DFT results

NiAs-type molybdenum mononitride / PBE / average volume per atom: 10 Å³ per atom [observed: MoN (P63mc): volume 10.01 Å³/atom (diffraction)]